crystal, space group, case, functional, remark, result, experiment
CaLaN4, C2, on the lattice of SrLaN4, HSE, -, calculated energy gap 0.00 eV, -
GaAlB2N4, Pm, -, HSE, -, heat of formation -0.94 eV atom⁻¹, -
Pd2CuIn, P4/mmm, -, OFR2, -, density of electronic states g(E) within roughly 0.2 eV on either side of the Fermi level 0.235 states/eV per atom; mean carrier speed at the Fermi energy 6.502 10⁵ m/s, -
Zr4Ge2CN, P-3m1, -, PET-OMat-S (machine-learned potential), -, average volume per atom 16.3 Å3/atom, -
ordered Cs0.5K0.5F, R-3m, -, HSE, -, density ρ 3.725 g/cm3; ⟨dNN⟩ 2.811 Å; cell parameter a 4.030 Å; unit-cell edge length c 19.97 Å; mean Cs-site bond distance (CN = 6) 2.973 Å, -
sodium aluminum hydride, Cmcm, -, r²SCAN, -, static dielectric constant 6.3, -
Hg3SSe2, Imm2, -, GGA-PBEsol, without LO-TO splitting, highest optical phonon frequency at Γ 249 cm^-1, -
K2PtAs2, Cmcm, constrained to the K2PtP2 lattice, GGA-PBEsol, without LO-TO splitting, highest optical phonon frequency at Γ 280 cm^-1, -
V5Mg, Cmmm, constrained to the V5Al lattice, r²SCAN, -, lowest q = 0 optical phonon frequency ν_opt (minus sign if imaginary) 137.3 cm^-1, -
TaPd2, Cmcm, -, r²SCAN, doubtful, density of electronic states g(E) within roughly 0.2 eV on either side of the Fermi level 0.448 states/eV per atom, -
PbHg2ZnTe4, P3m1, -, HSE, -, average volume per atom 36.3 Å3/atom, -
K2AuBrCl3, Amm2, -, r2SCAN+SOC, -, average volume per atom 30.6 Å3/atom, -
Ti2Pd2NiCuZn2, P-4m2, -, HSE, -, heat of formation -0.45 eV atom⁻¹, -
NbWAlCu, Pmm2, -, r2SCAN+SOC, -, average volume per atom 15.2 Å3/atom, -
ordered Cs0.5K0.5Br, R-3m, under 1 GPa pressure, HSE, -, calculated minimum vertical band gap 5.576 eV, -
Ba2IrPtO6, Fm-3m, -, GGA-PBEsol, not the ground state, heat of formation -1.50 eV atom⁻¹, -
BaSr5SSe3Te2, Cm, -, HSE, -, smallest first-neighbour distance of barium 3.216 Å; largest Ba–ligand distance in the first coordination shell 3.353 Å, -
tantalum, Im-3m, "(111) biaxial strain, ε = -1.5%", HSE, -, average volume per atom 17.8 Å3/atom, unstrained Ta (Im-3m): volume = 18.01 Å³/atom (diffraction)
Sn4S6TeSe, Pm, -, SCAN+rVV10, -, density of electronic states g(E) within roughly 0.4 eV on either side of the Fermi level 0.096 states/eV per atom, -
TiAgCo4, F-43m, -, GGA-PBEsol, doubtful, lowest q = 0 optical phonon frequency ν_opt (minus sign if imaginary) 139.0 cm^-1, -
La2PdCuGe2, P-6m2, at 3 GPa, r²SCAN, -, volumetric change -3.274 %, -
ZrNb3C3, R3m, -, MS0, -, average volume per atom 12.9 Å3/atom, -
Na4GaBr5, I4/m, -, HSE, without LO-TO splitting, highest optical phonon frequency at Γ 156 cm^-1, -
LiFeF6, R-3, -, PBEsol0, -, magnetic moment 0.38 Bohr magnetons per atom, -